DFT results

We ran EAM (force field) on Mo3TaW4 (Pm) and found that its polycrystalline shear wave velocity is 2.789 km s⁻¹ and its Debye temperature from elastic constants is 362.5 K.
When InAl4P3As2 (Cm) is calculated with PBE+D4 (remark: doubtful), the hole eff. mass (directional harmonic avg.) is 0.435 mₑ.
When Sn3SiC4 (P-43m) is calculated with PET-OMAD-S (machine-learned potential), the bulk modulus is 148 GPa.
We ran PBEsol on F_O (site 1 of 2) in AlGaO3 (R32) (with 16.7% fluorine) and found that its calculated largest Eg near the Fermi energy is 2.069 eV and its calculated occupied-unoccupied gap is 0.000 eV. Experiment gives AlGaO3 (alloy, R-3c) a band gap of 6.45 eV (film, XPS energy-loss onset).
When Li7Mg (Im-3m) is calculated with PBEsol, the ΔHf is -0.02 eV per atom.
We ran PBE+D3 on CdMgBr2I2 (Pmm2) and found that its calculated largest Eg near the Fermi energy is 2.238 eV and its calculated occupied-unoccupied gap is 2.238 eV.
We ran PBE on the (11-20) face of ordered MgS0.5Se0.5 (R-3m) (9.4 Å thick film) and found that its ionization potential is 4.86 eV.
We ran MACE-MPA-0 (machine-learned potential) on the (110) face of barium yttrium niobate (Fm-3m) (9.0 Å thick film) and found that its surface energy per unit area is 1.24 J m-2.
We ran HSE06@PBE on MgSn3O4 (Pmm2) and found that its calculated E_gap is 0.86 eV.
We ran PBE+D3(BJ) on a two-dimensional crystal of ε-indium(II) selenide (3-layer slab) and found that its mean nearest-neighbour (NN) spacing is 2.661 Å, its separation of the outermost nuclei along the surface normal is 21.99 Å and its average interlayer spacing is 8.306 Å.
When the (0001) face of trigonal tellurium (9.9 Å thick film) is calculated with PBEsol, the mean nearest-neighbour (NN) spacing is 2.797 Å, the vertical distance between the film's topmost and bottommost nuclei is 7.290 Å and the shortest interatomic distance is 2.723 Å.
We ran PBE+D3(BJ) on Ga_Cd (next to 6 Se) in Cd3SSe2 (P-3m1) (sublattice concentration 1/12) and found that its electronic DOS in a window of about ±0.4 eV centered on the Fermi energy is 0.095 states/eV per atom.
When palladium(II) selenite (P2_1/m) is calculated with rev-vdW-DF2, the hole eff. mass (directional harmonic avg.) is 2.165 mₑ.
We ran PBEsol on the (100) face of tetragonal barium iron arsenide (I4/mmm) (11.7 Å thick film) (remark: doubtful) and found that its surface energy per unit area is 1.50 J m-2.
We ran PBE on V_Hf[0] (next to 2 C and 4 N) in CHf3N3Zr (I4mm) (32-site supercell, all Δμ = 0 relative to the elemental phases) and found that its E_form is 3.88 eV.
We ran PBE on L10 CoPd and found that its net magnetization is 1.13 μ_B/atom. Experimentally, CoPd (Fm-3m) has a saturation moment per atom of 1.16 μB (extrapolated to 0 K and infinite field, magnetic induction).
We ran r2SCAN on RuRh2Co3 (P3m1) and found that its electronic DOS in a window of about ±0.4 eV centered on the Fermi energy is 1.064 states/eV per atom, its spin polarization near EF is -23.64 % and its maximum local spin moment is 2.015 μ_B.
We ran PBEsol on the (100) face of ordered Ga0.5Al0.5N (Pmn2_1) (6.3 Å thick film) and found that its surface energy per unit area is 2.13 J m-2.
We ran PBE on V_Se[0] (site 2 of 2) in ordered Cd0.5Zn0.5Se (Pmc2_1) (32-site supercell, all Δμ = 0 relative to the elemental phases) (remark: doubtful) and found that its E_form is 2.45 eV.
When the (010) face of silicon(IV) oxide (Cc) (4.4 Å thick film) is calculated with non-SCC DFTB (tight binding), the surface energy per unit area is 0.70 J m-2. When SiO2 (phase not stated) is measured, the mean surface energy is 0.287 J/m² (surface free energy in vacuo).
When a neutral Si vacancy in willemite-II Si3N4 (I-43d) (28-atom cell, N-rich) is calculated with PBEsol (remark: doubtful: it includes the strain energy of another functional's geometry), the E_form is 8.01 eV.
We ran PBE0@PBE on the (001) face of NaCl-type silver monochloride (10.9 Å thick film) and found that its E_vac − E_CBM is 3.64 eV. Experiment gives AgCl (Fm-3m) an electron affinity of 3 eV.
When the (100) face of trisodium orthovanadate (I-42m) (5.0 Å thick film) is calculated with PBEsol, the E_vac − E_CBM is 1.78 eV.
When WRuO4 (Cmmm) is calculated with PET-MAD-S 1.6 (machine-learned potential), the softest optical mode frequency at q = 0 (negative if unstable) is 128.2 1/cm.